First-principles data

Si2CGe in P-4m2, -2% biaxial strain in the (001) plane | SCAN | density of states within about 0.2 eV of the Fermi level 0.219 states/eV per atom
Ge2Sb2Se5 in Cm, #8 | GGA-PBEsol | volume 25 Å³/atom
Au2In in P6_3/mmc, #194 | optB88-vdW (remark: doubtful: it includes the strain energy of another functional's geometry) | formation energy -0.1 eV/atom
HfMoO5 in Pm, #6 | HSE | calculated band gap 1.7 eV
ScMnC2 in R-3m | SevenNet-0 (machine-learned potential) (remark: doubtful: it relaxed to a cell whose proportions differ from the given one's by over 8%; without LO-TO splitting) | highest zone-center phonon frequency 551 cm-1
W2CrO9 in Cmmm, #65, on the lattice of W2MoO9 | GGA-PBE (remark: doubtful) | mean distance to the nearest neighbour 1.892 Å | mean distance from the Cr site to its 6 nearest neighbours 1.878 Å
Sr3Hf2SnO9 in P4/mmm | GGA-PBE | calculated smallest direct gap 3.123 eV
cubic BaZrO3 in Pm-3m, +1% uniaxial strain along [111] | rigid-ion Morse (force field) | energy relative to the unstrained cell 0.986 meV/atom | uniaxial stress, positive in tension 2.143 GPa
PbSnPF in Amm2 | r²SCAN (remark: doubtful: it includes the strain energy of another functional's geometry) | formation energy -0.7 eV/atom
Co4NiSi10 in Immm, #71, +1.8% shear strain between [100] and [001] | GGA-PBE | density of states within about 0.4 eV of the Fermi level 0.294 states/eV per atom | energy relative to the unstrained cell 0.600 meV/atom | shear stress 0.831 GPa
ordered Mo0.75W0.25S2, atomically thin sheet, +0.8% biaxial strain in its plane | GGA-PBE | calculated smallest direct gap 1.609 eV
NaAgO in I4/mmm, #139 | GGA-PBE | lattice constant a 9.557 Å | lattice constant c 4.693 Å | density 4.551 g/cm³ | mean distance to the nearest neighbour 2.176 Å | shortest distance from Na to its first shell of neighbours 2.365 Å | longest distance from Na to its first shell of neighbours 2.394 Å; vs observed: a = 9.52, c = 4.617 Å (diffraction)
ZrPtS4 in P2/m, -2% biaxial strain in the (100) plane | GW (G0W0@PBEsol) | calculated band gap 1.1 eV
ordered Ga0.75Al0.25As in Cm, #8, +0.5% biaxial strain in the (001) plane | HSE06@PBE | calculated smallest direct gap 1.432 eV; vs observed: Ga0.75Al0.25As (alloy, F-43m): band gap 1.81 eV (film, 300 K, direct, reflectivity)
Ga5AlP3Sb3 in R3, #146 | GGA-PBEsol | density of states within about 0.4 eV of the Fermi level 0.079 states/eV per atom
K2GeWF12 in Cmmm, #65 | DFT-LDA | volume 15 Å³/atom